DFT results

compound, symmetry, system, method, remark, computed bandgap [eV], measured
InSc2AlN4, P3m1, -, PBEsol, -, 1.64, -
hexagonal PtNa2, P6_3/mmc, -, PBEsol, -, 0.00, -
orthorhombic NbPb2LaO6, Pmm2, -, PBEsol, -, 1.79, -
Zr2GaBi, Amm2, -, PBEsol, -, 0.00, -
orthorhombic InGa5As6, Pmm2, -, HSE06@PBE, -, 0.91, -
β-Ge3N4, P63/m, +1.5% uniaxial strain along [1-100], HSE06@PBE, -, 3.54, -
tetragonal NiPd2Ge2Si, P-4m2, "biaxial ε_∥ = -2.4%, (001) plane", PBE, -, 0.00, -
rhombohedral nickel monoxide (NiO), R-3m, -, PBE+U, -, 2.67, "band gap 4.0 eV (powder, O K-edge x-ray emission and absorption)"
monoclinic ordered MoS0.25Se1.5Te0.25, Pm, "under uniaxial strain of +4.5% in the [010] direction, other dimensions fixed", LDA, -, 0.52, -
MgZnO2, P3m1, P3m1 order with 25% unlike pairs, PBE+D3(BJ), -, 1.61, "MgZnO2 (alloy, P63mc): band gap 4.5 eV (film)"
tetragonal Cd3SeTe2, I-4m2, uniaxial strain ε = -2.4% along [100], HSE06@PBE, -, 1.19, -
monoclinic Ge2Bi2Te5, Cm, "biaxial ε_∥ = -1.6%, (001) plane", HSE06@PBE, "doubtful: the k-points may have missed a band edge, or a crossing of bands", 0.45, -
cubic titania, Fm-3m, -, GW (G0W0@PBE), -, 2.30, "TiO2 (anatase, I41/amd): band gap 3.2 eV"
trigonal ordered In0.5Ga0.5S0.5Se0.5, P3m1, -, HSE06, -, 1.53, -
tetragonal BVO4, I-4, pressurized to 6 GPa, HSE06, -, 4.40, -
hexagonal diamond silicon, -, -, GFN1-xTB (tight binding), -, 0.47, "band gap 1.2 eV (4-layer polytype, optical transmission)"
rhombohedral Zn2Cd5SSe6, R3m, "biaxial ε_∥ = +4.5%, (10-10) plane", PBEsol, -, 0.21, -
NbHfSeSTe2, -, "2D sheet, +1.2% in-plane uniaxial strain perpendicular to the shortest lattice vector", PBEsol, -, 0.00, -
WGeO4, Pmn21, -, PBEsol, -, 0.00, -
rutile-type zinc difluoride, -, +2.25% [001]/[100] shear strain, PBEsol0, -, 6.59, unstrained ZnF2 (P42/mnm): band gap 7.0 eV
rhombohedral BiSb3Te6, R3m, "(0001) plane strained biaxially by -4.5%, remaining dimensions unchanged", LDA, -, 0.00, "unstrained BiSb3Te6 (alloy, R-3m): band gap 0.17 eV (FTIR absorption edge)"
trigonal MoNbSe2S2, P3m1, uniaxial strain ε = -0.5% along [1-100], PBE+D3(BJ), -, 0.00, -
SrTiO3, Amm2, -, HSE06, -, 3.40, "SrTiO3 (perovskite): band gap 3.2 eV (n-type anode, band-gap light photon energy)"
monoclinic ordered Sn0.5GeSi1.5N4, Pm, uniaxial strain ε = -1% along [001], HSE06@PBE, -, 3.81, -